PBE+U gives Ba2ZrTiO6 (P4mm) (started as Cm) a computed electronic band gap of 2.62 eV. In experiments on Ba2ZrTiO6 (alloy, Pm-3m), the band gap is 3.3 eV (diffuse reflectance).